DFT results

compound	symmetry	system	functional	remark	computed band gap [eV]	experimental value
ZrSSe	P3m1	freestanding sheet, 2-layer	HSE06@PBE	doubtful: the k-mesh, or the interpolation on it, may be too coarse	1.37	bulk ZrSSe (alloy, P-3m1): band gap 1.32 eV (optical absorption)
Mg2SnSiN4	Pm	-	DFT-LDA	-	0.23	-
(110) diamond-cubic Ge surface	-	H-terminated 16.1 Å slab	GGA-PBEsol	doubtful	0.43	-
InAlPAs	Pm	(010) surface, 18.4 Å film	GGA-PBE	-	0.99	-
HfO2	P42/nmc	(100) surface, 9.0 Å film	GLLB-SC	-	6.07	bulk HfO2 (phase not stated): band gap 5.68 eV
Ti2HfVO8	Pm	-	HSEsol	-	2.58	-
CeHfO4	P4/mmm	-	GGA-PBE	-	1.83	-
GeSiO4	P21/c	(001) surface, 4.7 Å film	GGA-PBEsol	-	3.96	-
Ge2BiSb3Te8	Pm	-	HSE06@PBE	doubtful: the step to a band edge, which was taken from another method's bands, may not hold here	0.44	-
SnGeSeTe	R3m	-	HSE	-	0.65	-
(11-20) MgCdS2 surface	P3m1	film thickness 4.1 Å	GLLB-SC	-	5.36	-
MgZnTi2O6	R3	-	GGA-PBEsol	-	3.23	-